Simulation summary

With PBE, we obtain for orthorhombic NbPS (Immm) a volume of 16.3 Å³/atom. In the lab, it shows a volume of 16.08 Å³/atom (diffraction).

Calculations on monoclinic ScInAlBP$_{4}$ (Cm) with PBEsol yield a volume of 18.1 Å³/atom.